First-principles data

PBEsol predicts that monoclinic AgSbSe (C2/m) has an electronic DOS in a window of about ±0.2 eV centered on the Fermi energy of 0.239 states/eV per atom, an isotropic shear modulus μ (Hill approximation) of 14.86 GPa, a Young's modulus (Voigt–Reuss–Hill average) of 39.90 GPa, a Poisson's ratio (Voigt–Reuss–Hill average) of 0.343, a vL (polycrystal) of 2.961 km s⁻¹ and a transverse wave speed cT in a polycrystalline solid of 1.448 km s⁻¹.
HSE06 gives MoGaSb (I4mm) a volume of 17.0 Å³/atom.
PBEsol predicts that trigonal cobalt bismuth oxide (CoBi2O6) (P-31m) (uniaxially strained by +0.8% along [0001]) has a maximum local spin moment of 2.138 μB and a strain energy of 0.028 meV/atom.
r²SCAN predicts that orthorhombic ordered Sc0.25Ga0.25Al0.5N (Cmmm) has an a-axis length of 5.957 angstrom, a lattice parameter b of 8.424 angstrom, a c lattice constant of 3.002 angstrom, a crystal density of 4.953 g/cm3, an avg. NN distance rNN of 2.088 angstrom and a shortest Ga–neighbor distance in the first coordination shell of 2.061 angstrom.
As measured, InP (F-43m) has a volume of 25.27 Å³/atom (diffraction). PET-OMAD-S (machine-learned potential) predicts that wurtzite InP (P63mc) has a volume of 25.4 Å³/atom.
PET-MAD-S 1.6 (machine-learned potential) gives rhombohedral Mg-Sc-Pt compound Mg2Sc2Pt3 (R-3m) an elastic stiffness constant C44 of 38.56 GPa, a Poisson's ratio (Voigt–Reuss–Hill average) of 0.314, a vL (polycrystal) of 4.065 km s⁻¹, a transverse wave speed cT in a polycrystalline solid of 2.116 km s⁻¹ and a Debye temperature (elastic) of 266.2 K.
r2SCAN+rVV10 predicts that hexagonal aluminum sulfide (AlS) (P63/mmc) (at 1.5 GPa) has a volume of 20.9 Å³/atom.
PET-OMAD-S+D3(BJ) (machine-learned potential) predicts that monoclinic CsLi2RbSe4Ti (P2) has an isotropic shear modulus μ (Hill approximation) of 13.43 GPa, a Young's modulus (Voigt–Reuss–Hill average) of 33.63 GPa, a Poisson's ratio (Voigt–Reuss–Hill average) of 0.252, a vL (polycrystal) of 3.113 km s⁻¹, a transverse wave speed cT in a polycrystalline solid of 1.793 km s⁻¹ and a Debye temperature (elastic) of 199.3 K.
MS-PBEl gives rhombohedral Ti-Co-Al compound Ti2CoAl3 (R-3m) (at 4 GPa) a volume of 14.4 Å³/atom.
HSE12s predicts that orthorhombic copper tin telluride (Cu2SnTe3) (Imm2) has a volume of 29.2 Å³/atom.
Measurements on PtMn (P4/mmm) find a volume of 14.66 Å³/atom (diffraction). BEEF-vdW gives PtMn (Pm-3m) (remark: not the ground state) a volume of 15.6 Å³/atom.
PET-OMat-S (machine-learned potential) predicts that orthorhombic zirconium silicide (ZrSi2) (Cmcm) (uniaxial ε_[100] = +3%, ε⊥ = 0) has a wavenumber of the lowest-lying optical phonon at the Brillouin zone centre (negative if imaginary) of 132.8 cm⁻¹.
SG4 gives hexagonal barium lead selenide (BaPbSe2) (P63/mmc) (in the unit cell of BaCaSe2) (remark: without LO-TO splitting) a highest Γ-point phonon frequency of 179 cm⁻¹.
PET-MAD-S 1.6+D3(BJ) (machine-learned potential) gives rhombohedral rubidium sodium gold phosphide (RbNa4AuP2) (R-3m) an incompressibility of 23 GPa.
LDA predicts that monoclinic Pb3S2Se4Sn3 (C2) (ε_biax = +1% in the (010) plane) has a calculated E_gap of 0.00 eV.
PBEsol gives tetragonal hafnium tin oxide (HfSn3O8) (P-4m2) (uniaxially strained by -0.5% along [001]) a wavenumber of the lowest-lying optical phonon at the Brillouin zone centre (negative if imaginary) of 43.70 cm⁻¹, a mean high-frequency relative permittivity of 4.194, a direction-averaged n(0) of 2.048 and a birefringence (ne − no) of 0.021.
evGW0@r2SCAN gives RbAgBr2 (R-3m) (on the lattice of RbKBr2) a calculated E_gap of 4.55 eV.
HSE06+BSE predicts that tetragonal ordered SrGe0.5Si0.5N2 (I-4) (in the unit cell of Ca2GeSiN4) has a binding energy of the lowest Q = 0 exciton of 0.552 eV, a lowest optically allowed excitonic transition energy of 4.769 eV and a n at 589 nm including e–h interaction of 2.316.
Experiment gives unstrained O2Ti (anatase, I41/amd) a band gap of 3.2 eV (bulk value). HSE06 predicts that anatase O2Ti (I41/amd) (uniaxially strained by +1.6% along [001]) has a calculated E_gap of 3.77 eV.
Experiment gives O3Re (Pm-3m) at ambient pressure a plasma energy of 5.5 eV. r²SCAN predicts that cubic O3Re (Pm-3m) (at 6 GPa) has an electronic DOS in a window of about ±0.2 eV centered on the Fermi energy of 0.203 states/eV per atom, a mean Fermi velocity ⟨vF⟩ of 9.301 10⁵ m/s, a direction-averaged ωp of 5.991 eV and a direction-averaged resistivity scaling figure of merit (ρ0λ) of 12.73 10⁻¹⁶ Ω m².
r²SCAN predicts that monoclinic sodium copper gallium fluoride (Na2CuGaF6) (C2/m) (remark: without LO-TO splitting) has a highest Γ-point phonon frequency of 567 cm⁻¹.
PET-OMAD-S (machine-learned potential) gives tetragonal Y-Cu-Sn compound Y2CuSn (P4/mmm) an incompressibility of 67 GPa.
PET-OMat-S (machine-learned potential) predicts that rhombohedral ordered Cd0.75Zn0.25S0.5Se0.5 (R3m) has a wavenumber of the lowest-lying optical phonon at the Brillouin zone centre (negative if imaginary) of 29.87 cm⁻¹.
HSE06 predicts that trigonal Se3TeWZr (P3m1) (at 4 GPa) has a calculated E_gap of 0.00 eV.
r²SCAN gives Hg2OTe (I-42d) (remark: without LO-TO splitting) a highest Γ-point phonon frequency of 346 cm⁻¹.
rVV10 gives monoclinic S2Se4Sn3 (Cm) (under biaxial strain of +1.5% in the (001) plane, other dimensions fixed) a calculated direct band gap of 0.470 eV.
r²SCAN gives Pb3Ge5 (Pmm2) a crystal density of 6.953 g/cm3, an avg. NN distance rNN of 2.591 angstrom, an a-axis length of 4.232 angstrom, a lattice parameter b of 8.773 angstrom, a c lattice constant of 6.334 angstrom and a ⟨dNN⟩ (Pb site, 4-fold coordination) of 2.815 angstrom.
Experiment gives Mo2N (I41/amd) at ambient pressure a volume of 11.76 Å³/atom (diffraction). r²SCAN predicts that Mo2N (R-3m) (at 8 GPa) has a volume of 11.7 Å³/atom.
PET-MAD-S 1.6 (machine-learned potential) predicts that tetragonal Nb-Ru-Ir compound NbRuIr2 (P4/mmm) has an incompressibility of 264 GPa.
LDA predicts that MgTlO6I (P312) (remark: doubtful) has a low-frequency dielectric constant of 14.5.
MACE-MPA-0 (machine-learned potential) gives tetragonal ordered Ba0.5Sr0.5TaO3 (P4/mmm) (strained +2.4% in shear between [001] and [110]) a strain energy of 1.276 meV/atom and a τ of 1.241 GPa.
HSE06 predicts that tetragonal hafnium vanadium phosphide (HfV3P2) (I4mm) (ε_biax = +0.75% in the (110) plane) (remark: without LO-TO splitting) has a highest Γ-point phonon frequency of 435 cm⁻¹.